Calculated properties

| crystal | space group | system | functional | remark | result | experiment |
|---|---|---|---|---|---|---|
| HfSeTe | - | nanosheet | GGA-PBEsol | - | work function Φ 4.84 eV | - |
| Cs2AgPBr6 | P4/mmm | - | SevenNet-l3i5 (machine-learned potential) | - | atomic volume 33.1 Å3/atom | - |
| WMoN2 | P-3m1 | - | PET-OMat-S (machine-learned potential) | - | compression modulus 351 GPa | - |
| Y-Sc-Cu compound Y3ScCu4 | Im-3m | +3% biaxial strain in (001), no Poisson relaxation | GGA-PBEsol | - | electronic DOS in a window of about ±0.2 eV centered on the Fermi energy 0.690 states/eV per atom | - |
| NaBiZr2O6 (sodium bismuth zirconium oxide) | R3 | - | GGA-PBEsol | - | compression modulus 115 GPa | - |
| h-BN | P63/mmc | -0.5% biaxial strain in the (0001) plane | DFT-LDA | - | energy relative to the unstrained structure 1.562 meV per atom; average of the two in-plane principal stresses (tension taken as positive) -5.791 GPa | - |
| LaTa3O9 (lanthanum tantalum oxide) | C2/m | ε_[010] = -1%, uniaxial | r²SCAN | - | calculated E_gap 2.85 eV | unstrained LaTa3O9 (perovskite): band gap = 3.87 eV |
| TiSiO4 (titanium orthosilicate) | F-43m | - | BLYP | - | calculated direct band gap 4.148 eV | - |
| W3MoSe2Te6 | Pm | - | DFT-LDA | - | electronic DOS in a window of about ±0.4 eV centered on the Fermi energy 0.302 states/eV per atom | - |
| cubic perovskite lead metastannate | - | - | GGA-PBE | - | crystallographic density Dx 8.857 g cm⁻³; average nearest-neighbor distance 2.232 Å; lattice parameter a 4.123 Å; avg. NN distance at the Sn site (6 neighbors) 2.062 Å | PbSnO3 (phase not stated): density = 8.1 g/cm³ |
| HfMo3N4 (hafnium molybdenum nitride) | P4/mmm | - | rSCAN | doubtful: it includes the strain energy of another functional's geometry | E_f -0.64 eV atom⁻¹ | - |
| tetragonal lead titanium oxide | P4mm | ε_[110] = +1.5%, uniaxial | SevenNet-0 (machine-learned potential) | - | atomic volume 14.2 Å3/atom | unstrained PbTiO3 (P4mm): volume = 12.67 Å³/atom (158 K, diffraction) |